Computed values

r²SCANh run on ordered Sn₀.₇₅Ge₀.₂₅S (R3) finished: computed band gap = 2.03 eV; vs observed: Sn0.75Ge0.25S (Pnma): band gap 1.27 eV (nanostructure, diffuse reflectance)